LDA run on Au5Ag6Ga (Immm), (001) surface, 17.9 Å film finished: calculated Eg = 0.00 eV
r2SCAN+SOC run on Mg3La4Y (P4/mmm) finished: near-Fermi-level density of states (DOS, window half-width ≈ 0.2 eV) = 1.187 states/eV per atom
PBEsol+DMFT run on Ni2MnGa (I4/mmm), (100) surface, 5.6 Å film finished: maximum long-time d-shell magnetic moment in the paramagnetic phase = 3.843 μB, largest equal-time local magnetic moment of any d shell = 3.930 μB
PET-OMAD-S+D3(BJ) (machine-learned potential) run on Cd6S4TeSe (C2) finished: average volume per atom = 20.6 Å³/atom
HSE06 run on Ba3VO5 (I4/mcm), neutral Ba vacancy (10-fold site), 36-atom cell finished: average displacement of first-nearest-neighbor atoms away from the defect site = 0.260 Å, maximum host-atom displacement Δr_max = 0.345 Å
HSE06 run on RbCuCl3 (C2/c), neutral H_{i}, simulation box of 40 atoms finished: calculated maximum gap around the Fermi energy = 2.832 eV, calculated energy gap between occupied and unoccupied states = 0.327 eV, total magnetization of the cell = 7 μB, largest local spin magnetic moment μ_spin = 0.651 μB
PBEsol run on Mn2PtAg (F222) finished: net magnetization = 1.99 μB per atom
r2SCAN0 run on CuInTe2 (I-42d), As substituting for In, 1 in 8 (remark: doubtful: the step to a band edge, which was taken from another method's bands, may not hold here) finished: calculated maximum gap around the Fermi energy = 1.780 eV, calculated energy gap between occupied and unoccupied states = 1.780 eV [expt.: undoped CuInTe2 (chalcopyrite, I-42d): band gap 0.95 eV (298 K)]
PBEsol run on hcp Er finished: average volume per atom = 30.7 Å³/atom [expt.: volume 30.64 Å³/atom (diffraction)]
PBEsol run on Ta3Mo13 (Amm2), Sc_{Ta} (site 1 of 2), on 1 of 6 sublattice sites finished: near-Fermi-level density of states (DOS, window half-width ≈ 0.4 eV) = 0.548 states/eV per atom
HSE06 run on HfNi2Si2(100) surface (P4/nmm), 7.4 Å thin film finished: electron work function = 4.40 eV
r2SCAN+D3(BJ)-ATM run on Sc2In3Ga3N8 (P3m1), neutral Vac_{In} (site 1 of 3), simulation box of 48 atoms finished: total magnetization of the cell = 3 μB, largest local spin magnetic moment μ_spin = 0.655 μB
LDA run on YZr3N4 (Cmmm), neutral H interstitial, 32-atom cell finished: near-Fermi-level density of states (DOS, window half-width ≈ 0.4 eV) = 0.282 states/eV per atom
r2SCAN-L run on LaRh6Si3Sb (P-6m2), Ge_{Si}, on 1 of 9 sublattice sites finished: near-Fermi-level density of states (DOS, window half-width ≈ 0.4 eV) = 0.422 states/eV per atom
SG4 run on CaBi(10-10) surface (P63/mmc), 12.6 Å thin film finished: electron work function = 2.76 eV
LDA run on CdSnPSb (P1), Pb_{Sn}, on 1 of 10 sublattice sites finished: substitution energy E_sub = 0.43 eV